Calculated properties

When ScZrN$_2$ [P4/mmm] is calculated with PET-OMAD, Reuss's bound at 300 K (on a structure that the potential relaxed and DFT didn't), the MLIP-predicted bulk modulus (Reuss average) at 300 K is 227 GPa.
When Li10Fe2N7 [P1] is calculated with r2SCAN, the E$_{form}$ is -0.45 eV atom⁻¹.
When PtBeSi [F-43m] is calculated with r2SCAN, the shear elastic modulus is 7 GPa and the Young modulus is 20 GPa.
We ran PBE on LiScAl$_2$ [F$\bar{4}$3m] and found that its E$_{form}$ is -0.20 eV atom⁻¹.
When La$_2$MoO$_6$ [P$\bar{3}$] is calculated with r2SCAN, the net spin moment is 0.00 μ_B/atom.
When ScCo$_2$Ga [Fm$\bar{3}$m] is calculated with r2SCAN, the E$_{form}$ is -0.35 eV atom⁻¹.
When MgCoMnF$_6$ [Pnc2] is calculated with r²SCAN+U, the net spin moment is 0.00 μ_B/atom.
When VBrCl [P6$_3$mc] is calculated with r²SCAN+rVV10, the site magnetic moment (max.) is 2.45 μB, the volume magnetization μ$_{0M}$ is 0.00 T and the E(lowest non-FM order) − E(FM) is -43 meV per magnetic atom.
We ran HSE06 on Sr$_2$BiVO$_6$ [Cmc2$_1$] and found that its calculated smallest valence-to-conduction band separation at the same k-point is 4.19 eV.
When Rb2MgSbI [P4/nmm] is calculated with optB86b-vdW, the density is 3.76 g/cm3 and the signed distance to the hull of all other phases (positive above) is 28 meV per atom.
When Sr$_2$NiTeO$_6$ [P2$_1$/c] is calculated with r2SCAN, the density is 6.14 g/cm3, the signed distance to the hull of all other phases (positive above) is -35 meV per atom and the cohesive energy of the solid is 4.89 eV atom⁻¹. In experiments on Sr2NiTeO6 (monoclinic distorted perovskite, C2/m), the density is 6.15 g/cm³ (X-ray density, X-ray diffraction).
When Lu$_2$TaNbO$_8$ [P2] is calculated with DD-r²SCANH with spin-orbit coupling, the calculated bandgap is 5.97 eV.
When LiFe$_3$O$_4$ [P$\bar{1}$] is calculated with r²SCAN+U, the site magnetic moment (max.) is 3.98 μB, the volume magnetization μ$_{0M}$ is 0.74 T and the E(lowest non-FM order) − E(FM) is -17 meV per magnetic atom.
When CaMg$_2$F$_6$ [P$\bar{3}$1m] is calculated with r2SCAN, the K$_0$ is 82 GPa, the shear elastic modulus is 40 GPa and the Young modulus is 103 GPa.
When ZrNF (zirconium nitride fluoride) [R$\bar{3}$m] is calculated with rev-vdW-DF2, the energy per unit area required to peel a layer from the bulk is 13.3 meV/Å².
We ran r2SCAN on CaCoO(AsO$_4$) [P$\bar{1}$] and found that its calculated bandgap is 0.93 eV.
We ran PBE on UFeNiRh$_4$ [P4/mmm] and found that its calculated bandgap is 0.00 eV.
When LaH$_3$ (lanthanum(III) hydride) [Fm$\bar{3}$m] is calculated with HSE06, the calculated bandgap is 0.26 eV. In experiments on it, the optical gap is 1.87 eV.
When Ba2GeS4 [Pnma] is calculated with r²SCAN+rVV10, the atomic volume is 26.9 Å³ per atom. Measurements on it find a volume of 26.92 Å³/atom (diffraction).
We ran r2SCAN on CrV$_3$AsSe$_3$ [P3m1] and found that its site magnetic moment (max.) is 2.89 μB, its volume magnetization μ$_{0M}$ is 0.00 T and its E(lowest non-FM order) − E(FM) is -170.3 meV per magnetic atom.
When BiFeO$_3$ (bismuth iron oxide) [P4mm] is calculated with r²SCAN+U, the atomic volume is 13.3 Å³ per atom. Experimentally, BiFeO3 (R3c) has a volume of 12.48 Å³/atom (diffraction).
When CoAlSi [Pnma] is calculated with r2SCAN, the net spin moment is 0.00 μ_B/atom.
We ran r2SCAN on BaSrCa$_2$Te$_4$ [P4/nmm] and found that its atomic volume is 37.0 Å³ per atom.
When Nb$_2$CS MAX phase is calculated with PBE, the E$_{form}$ is -0.83 eV atom⁻¹.
We ran HSE06 on Rb2AgPS4 [Ibam] and found that its calculated bandgap is 3.03 eV. Experimentally, Rb2AgPS4 (P-1) has a band gap of 2.6 eV (298 K, diffuse reflectance).
We ran r2SCAN on trigonal CuLi₃B₂ [P3m1] and found that its net spin moment is 0.00 μ_B/atom.
We ran r2SCAN on CaCdB2O5 [Pc] and found that its E$_{form}$ is -2.56 eV atom⁻¹.
We ran r2SCAN on TmPtP [P$\bar{6}$m2] and found that its atomic volume is 18.4 Å³ per atom.
When TiPtAs [Pnma] is calculated with r2SCAN, the shear elastic modulus is 53 GPa and the Young modulus is 144 GPa.
When BaNiP2 [Pmma] is calculated with r2SCAN, the density is 4.47 g/cm3, the signed distance to the hull of all other phases (positive above) is 68 meV per atom and the cohesive energy of the solid is 4.24 eV atom⁻¹.
When Rb$_3$BAs$_2$ [C2/c] is calculated with r²SCAN+rVV10, the net spin moment is 0.00 μ_B/atom.
We ran r2SCAN on Sc$_4$H$_7$ [P$\bar{4}$3m] and found that its atomic volume is 9.8 Å³ per atom.